* monoclinic aluminum selenide (Al₂Se₃) (No. 9), without spin polarization: r2SCAN+rVV10 volume 24.8 Å^3/atom [experiment: Al2Se3 (Cc): volume = 24.63 Å³/atom (diffraction)]
* Tl2HgCd3Te5 (Pm): r2SCAN+rVV10 volume 34.0 Å^3/atom